At the PBEsol level, half-Heusler CuMgSb shows a volume of 19.5 A^3/atom. Experiment gives it a volume of 19.55 Å³/atom (diffraction).

According to PBEsol, a neutral Ca vacancy defect in Ca₂Cu₃Ge in P6₃/mmc, #194 (supercell size: 36 atoms) has a density of states within about 0.4 eV of the Fermi energy of 0.381 states/eV per atom.